DFT results

Compound & Space group & Case & experiment & Method & Remark & Volume [Å³ per atom] \\
\hline
IrSn & Cmcm & - & IrSn (P63/mmc): volume = 19.05 Å³/atom (diffraction) & r²SCAN & - & 19 \\
fluorite cerium(IV) oxide & - & -1.5% (110) biaxial strain & unstrained CeO2 (Fm-3m): volume = 13.20 Å³/atom (diffraction) & SevenNet-l3i5 (machine-learned potential) & - & 13 \\
In5N2PAs2 & R3m & +2.4% biaxial strain in the (0001) plane & - & HISS & - & 23 \\
half-Heusler TiIrSb & F-43m & under 2 GPa & - & HISS & - & 19 \\
Sc6AsPS4 & C2/m & - & - & GGA-PBEsol & - & 18 \\
Mg2HgZnTeSe3 & Pmm2 & - & - & DFT-LDA & - & 26 \\
Ba$_{2}$OsBiO$_{6}$ & R-3 & uniaxial [1-100] strain of +0.75% & - & GGA-PBEsol & not the ground state & 15 \\
MgZn$_{3}$Se$_{2}$Te$_{2}$ & P3m1 & -2.4% (0001) biaxial strain & - & r2SCAN+D3(BJ) & - & 25 \\
SnCd$_{3}$Te$_{4}$ & I-42m & - & - & MS1 & - & 38 \\
Sc$_{2}$InAlN$_{4}$ & P3m1 & - & - & PET-OMAD-S (machine-learned potential) & - & 13 \\
Sn$_{4}$Ge$_{7}$Si & P3m1 & - & - & r²SCAN & - & 26 \\
Ta$_{3}$S$_{2}$ & I4/mmm & - & Ta3S2 (Aem2): volume = 18.05 Å³/atom (diffraction) & vdW-DF3-opt2 & - & 17 \\
tantalum(II) oxide (TaO) & P4/nmm & uniaxial [001] strain of -1.2% & unstrained TaO (Fm-3m): volume = 10.50 Å³/atom (diffraction) & PET-MAD-S 1.6 (machine-learned potential) & - & 11 \\
TaWRu3Co3 & P4mm & - & - & GGA-PBEsol & - & 13 \\
Li$_{3}$Rh$_{6}$SiGe$_{2}$ & Immm & - & - & DFT-LDA & - & 12 \\
TaZrN & P4/nmm & - & - & PET-OMAD-S (machine-learned potential) & - & 15 \\